Calculated properties

compound	space group	system	functional	remark	energy of formation [eV/atom]	experiment
PdTeSe	P3m1, No. 156	-	rev-vdW-DF2	-	-0.3	-
IrNiGe4	I4/mcm	-	PBE	-	-0.2	-
NbSiC<sub>2</sub>	P3m1, No. 156	-	PBE	-	0.0	-
Co<sub>2</sub>PtAl<sub>4</sub>	Cm, No. 8	-	WC	doubtful: it includes the strain energy of another functional's geometry	-0.5	-
CoNi<sub>2</sub>Cl<sub>6</sub>	-	ultrathin sheet	vdW-DF2	-	-0.9	-
HfSe<sub>2</sub>	Fm-3m, No. 225	-	PBE+D3(BJ)	-	-1.0	-
Ga4BAs5	R3m	-	PBE+D3(BJ)	-	-0.1	-
Pd<sub>2</sub>Ni<sub>2</sub>SnSi<sub>3</sub>	Pm, No. 6	-	PET-OMat-S (machine-learned potential)	-	-0.4	-
Cd<sub>2</sub>SbCl	R3m, No. 160	-	PBE+D3(BJ)	-	-0.3	-
ZrMoN<sub>2</sub>	P-3m1, No. 164	-	PBEsol	-	-1.0	-
HfSiO4	C2	-	PBEsol	doubtful: it includes the strain energy of another functional's geometry	-2.9	HfSiO4 (I41/amd): formation enthalpy = -2050 kJ/mol (powder, 298 K, drop solution calorimetry)
rhombohedral BaTiO<sub>3</sub>	R3m, No. 160	-	PBEsol	-	-3.2	BaTiO3 (P4mm): formation enthalpy = -1659.8 kJ/mol, or -3.4405 eV/atom (298 K)
Cr<sub>2</sub>AlNbTe<sub>6</sub>	R3, No. 146	-	PET-OMat-S (machine-learned potential)	-	-0.3	-
MnNbBr<sub>6</sub>	P-31m, No. 162	-	r2SCAN+rVV10	doubtful: it includes the strain energy of another functional's geometry	-1.3	-
HfZrMoSe6	-	sheet	LDA	doubtful: it includes the strain energy of another functional's geometry	-0.9	-
SrCa<sub>2</sub>Ni<sub>3</sub>O<sub>6</sub>	Cmmm, No. 65	-	r2SCAN	doubtful: it includes the strain energy of another functional's geometry	-2.0	-